Compound  Space group  Case  Method  Remark  Result  expt.
Ga2SeS  R3m  +3.38% shear strain between [1-100] and [0001]  r2SCAN+D3(BJ)  -  hole mass (harmonic mean over directions) 0.393 m_e; energy relative to the unstrained cell 0.932 meV/atom; shear stress 0.396 GPa  -
stannite SnCdCu2Se4  I-42m  +1% (001) biaxial strain  PBE  -  volume 25.5 Å³ per atom  unstrained SnCdCu2Se4 (I-42m): volume 24.26 Å³/atom (diffraction)
wurtzite LiCl  -  -  MS2  -  volume 20.2 Å³ per atom  LiCl (Fm-3m): volume 17.00 Å³/atom (diffraction)
Sn2SbPCl2  -  two-dimensional (2D) nanosheet  PBEsol  -  mean electron mass 0.12 electron masses  -
NbBiCa2O6  Amm2  -  PBEsol  -  calculated band gap 3.18 eV  -
ordered HgS0.5Se0.5  P3m1  -2.25% equibiaxial strain in (0001), other strain components zero  PBE  without LO-TO splitting  top optical phonon 245 cm⁻¹  -
InSc4YN6  Cm  -  rSCAN  -  calculated smallest direct gap 0.956 eV  -
VAsBr  Cmmm  at 3 GPa  r2SCAN  -  net moment 0.09 μB per atom  -
Sc2LaS4Br  P4/mmm  +4.5% [001]/[100] shear strain  PBE  -  calculated smallest direct gap 0.764 eV  -
hcp Pd  -  -  rSCAN  doubtful  mean Fermi velocity 2.563 10⁵ m/s  -
ZrCo2Si2  I4/mmm  -  PBEsol  -  density of states at the Fermi level 0.477 states/eV per atom  -
PbTiCSn  Pmm2  -  PBE+D3(BJ)  without LO-TO splitting  top optical phonon 580 cm⁻¹  -
NiCo8Mo  P3m1  -  PBEsol  -  volume 10.9 Å³ per atom  -
Pb2MgSeTe2  I4mm  -  r2SCAN  -  density 7.027 g/cm³; mean distance to the nearest neighbour 2.947 Å; lattice constant a 4.437 Å; lattice constant c 18.55 Å; mean distance from the Mg site to its 6 nearest neighbours 3.043 Å  -
Cr2NiCdO6  P1  -  PBE+U  -  net moment 0.60 μB per atom  -
CrMo2VN4  P-3m1  -  LDA  -  volume 8.9 Å³ per atom  -